CaLaYAg in P4mm by HSE -> D(E) averaged from about 0.2 eV below to about 0.2 eV above EF 1.034 states/eV per atom
zinc-blende beryllium telluride, +1.5% shear strain between [110] and [001] by GFN1-xTB (tight binding) (remark: without LO-TO splitting) -> maximum zone-center phonon frequency (no LO-TO splitting) 632 cm-1; vs experiment: BeTe (F-43m): highest zone-centre phonon = 461 cm⁻¹ (film, Raman scattering)
CoGe2Al6 in P-62m by SevenNet-0 (machine-learned potential) -> lowest zone-center optical phonon frequency (negative if imaginary) -49.61 cm-1
RbSnInBr4Cl2 in C2, -2.4% biaxial strain in the (001) plane by HSE -> computed Eg 3.02 eV
In3BN4 in P-43m by MACE-MPA-0 (machine-learned potential) (remark: without LO-TO splitting) -> maximum zone-center phonon frequency (no LO-TO splitting) 654 cm-1
Mg4TeSe3 in Pm-3m by rMGGAC -> computed direct band gap 2.273 eV
Hf2TaNbSiGe in C2/c by GGA-PBEsol (remark: doubtful: it relaxed to a cell whose proportions differ from the given one's by over 8%) -> V/N 17.6 A^3/atom
K2FeGeTe4 in I-42m by HSE (remark: doubtful: the cell isn't fully relaxed) -> V/N 33.4 A^3/atom
Zn2Al in C2/m by GGA-PBEsol -> computed Eg 0.00 eV
In4NAs3 in Amm2 by SevenNet-0 (machine-learned potential) -> lowest zone-center optical phonon frequency (negative if imaginary) 34.94 cm-1
NbMoCN in R3m, at 10 GPa by DFT-LDA -> V/N 10.2 A^3/atom
barium hexafluorosilicate in Fm-3m, +3% biaxial strain in the (001) plane by r2SCAN+D3(BJ) -> energy relative to the unstrained structure 12.62 meV atom⁻¹, mean in-plane stress σ∥ (positive = tensile) 3.102 GPa
Ti2CuGe in P4/mmm, on the lattice of Ti2CuSn by GGA-PBEsol (remark: without LO-TO splitting) -> maximum zone-center phonon frequency (no LO-TO splitting) 286 cm-1
TiNbMo2 in Fm-3m by PET-OMAD-S (machine-learned potential) -> V/N 15.8 A^3/atom
HfTiPtS6 in P3m1 by rVV10 -> formation energy -1.19 eV atom⁻¹
Na2TaNbO6 in Imm2 by MACE-MPA-0 (machine-learned potential) -> lowest zone-center optical phonon frequency (negative if imaginary) -110.9 cm-1